- Sn2TiO4 (P-3m1): r²SCAN lowest Γ-point phonon frequency excluding acoustic modes (imaginary reported as negative) -220.1 1/cm
- tetragonal Al2Se4Zn (P-42m, No. 111), +1.5% strain along [110], no Poisson relaxation: PBEsol+U calculated band gap 1.94 eV [expt.: Al2Se4Zn (I-4): band gap 3.52 eV (at 13 K, by optical spectroscopy, on a single crystal)]
- O4SiZn2 phase II, P = 6 GPa: PBEsol average volume per atom 10.9 Å3/atom [expt.: O4SiZn2 (R-3) at ambient pressure: volume 12.52 Å³/atom (diffraction)]
- tetragonal AuCuLiPSe4 (I-4, No. 82), +1.5% uniaxial deformation along [001]: SCAN0 average volume per atom 21.8 Å3/atom
- InAl3N2P2 (P3m1): r²SCAN E_form -0.53 eV per atom
- tetragonal AgCd2InS4 (I-42m, No. 121), biaxially strained by -4.5% in the (001) plane: LDA (remark: without LO-TO splitting) highest optical phonon frequency at Γ 330 1/cm
- monoclinic AlAsB3P3 (Pm, No. 6): GFN1-xTB (tight binding) average volume per atom 14.5 Å3/atom
- Mg3Y3IrSi2 (P-62m): optB88-vdW electronic density of states near the Fermi level (within about 0.2 eV) 0.503 states/eV per atom
- monoclinic Ga2SSe (P2/m, No. 10): PET-OMat-S+D3(BJ) (machine-learned potential) E_form -0.63 eV per atom
- tetragonal CCaSnY2 (P4/mmm, No. 123): PBEsol average volume per atom 23.0 Å3/atom
- SrThCl6 (R-3): r2SCAN+D4 (remark: without LO-TO splitting) highest optical phonon frequency at Γ 304 1/cm
- rhombohedral Cd6S7Zn (R3m, No. 160): HSE06 average volume per atom 24.7 Å3/atom
- cubic CdPd2Zr (Fm-3m, No. 225), using the ZrPd2In cell parameters: r²SCAN electronic density of states near the Fermi level (within about 0.2 eV) 0.610 states/eV per atom, Fermi velocity averaged over the Fermi surface 5.430 10⁵ m/s
- Na2PbOTe (P4/mmm), on the lattice of Na2CdOTe: r²SCAN (remark: doubtful: two programs disagree under PBEsol) refractive index at a wavelength of 589 nm 3.159
- cubic GeN8Si5 (F-43m, No. 216), +0.8% uniaxial deformation along [111]: PBEsol E_strained − E_unstrained 1.166 meV/atom, uniaxial tensile stress (negative in compression) 5.454 GPa
- CuPbAsO4 (P-1), -1.5% biaxial strain in the (001) plane: r²SCAN lattice parameter a 4.793 Å, unit-cell edge length b 5.758 Å, c-axis lattice parameter 8.089 Å, D_calc 6.444 g cm⁻³, mean NN distance 1.811 Å, shortest As–X distance (X in the first shell) 1.678 Å